Calculated properties

Compound  Symmetry  Case  Theory  Remark  Calculated min. direct gap [eV]  experiment
Ga2AlPAs2  P3m1, trigonal  -0.5% biaxial strain in the (0001) plane  DFT-PBEsol  -  0.761  -
Ba2SnPbO6  P4/mmm, tetragonal  at 5 GPa  HSEsol  doubtful: the step to a band edge, which was taken from another method's bands, may not hold here  1.559  -
TiGeO4  Pmmm, orthorhombic  -  GW (G0W0 from PBE)  -  2.835  -
KLiTa2O6  R3m, rhombohedral  -  HSE06@PBE  -  4.437  -
wurtzite zinc monosulfide  -  -1% biaxial strain in the (0001) plane  HSE06@PBE  -  3.235  unstrained ZnS (2H, P63mc): band gap 3.91 eV (2 K, gap at Gamma)
PbHg4S5  Imm2, orthorhombic  -1% biaxial strain in the (100) plane  DFT (LDA)  -  1.088  -
KMgBiH6  P3m1  -  HSE06@PBE  -  3.901  -
Pb4SnS5  I4/mmm  at 4 GPa  DFT-HSE06  -  0.237  -
TiPb2S6  P-3m1, trigonal  -  DFT-PBE  doubtful: the gap is so narrow that the bands may be crossed or inverted  0.300  -
KLaHf2O6  P4/mmm  -  DFT-HSE06  -  5.183  -
Sr2AgGaO4  P4/mmm  +4.5% shear strain between [110] and [001]  PBE+D3(BJ)  -  1.643  -
YGa2Al3N6  P3m1, trigonal  +1% biaxial strain in the (11-20) plane  HSE06@PBE  -  3.182  -
SiGe  P3m1, trigonal  at 2 GPa  GW (G0W0 from PBEsol)  -  1.529  -
SnGeTe2  Cm  -  DFT-PBE  -  0.290  -
Mg2Cd3Zn3O8  P3m1, trigonal  -1.2% biaxial strain in the (11-20) plane  DFT-PBEsol  -  0.264  -
SnMoS4  P-6m2  +1.5% uniaxial strain along [0001]  HSE06@PBE  -  1.532  -
CsRb5Au2Ge8  Pmm2, orthorhombic  -  rev-vdW-DF2  -  0.931  -
beta-Si3N4  P63/m  +1% uniaxial strain along [0001]  DFT (LDA)  -  4.152  unstrained Si3N4 (c (cubic), Fd-3m): band gap 4.8 eV
Pb2B2O5  P-1, triclinic  -  mBJ  -  4.145  -
InGa5As6  Pmm2, orthorhombic  -  HSE06@PBE  -  0.958  -
gallium monoarsenide  -  -3% uniaxial strain along [001]  GW (G0W0 from LDA)  doubtful: a single step from semilocal orbitals may not be sound here  0.385  unstrained GaAs (F-43m): band gap 1.43 eV (bulk)
HfSi4C5  I-4  -  DFT-PBE  -  1.975  -
skippenite (Bi2Se2Te)  -  -  B3LYP  -  1.348  Bi2Se2Te (alloy, R-3m): band gap 0.25 eV (ARPES at 10-80 K)
W2MoS6  -  free-standing 2D crystal, +2.4% uniaxial strain in its plane, at right angles to a shortest lattice vector, other dimensions held  DFT-PBE  -  1.645  -
Si2GeO6  C222  +1% biaxial strain in the (001) plane  GLLB-SC  -  8.193  -
cubic indium digermanate  -  -  DFT (LDA)  -  1.651  In2Ge2O7 (C2/m): band gap 4.43 eV
B2NP  R3m  -  DFT-PBE  -  1.351  -
cerussite (lead(II) carbonate)  Pnma, orthorhombic  -1% biaxial strain in the (001) plane  HSE06@PBE  -  4.801  unstrained PbCO3 (Pnma): band gap 4.4 eV
BiTaCl8  P2, monoclinic  -  DFT-PBE  -  2.321  -
magnesium titanium trioxide  I4/mcm, tetragonal  -  DFT-PBE  -  2.265  MgTiO3 (geikielite, R-3): band gap 3.7 eV
spinel Y2CdS4  Fd-3m, cubic  -  DFT (LDA)  -  0.858  -
hafnium germanate  R-3m, rhombohedral  -  DFT-PBEsol  -  1.944  -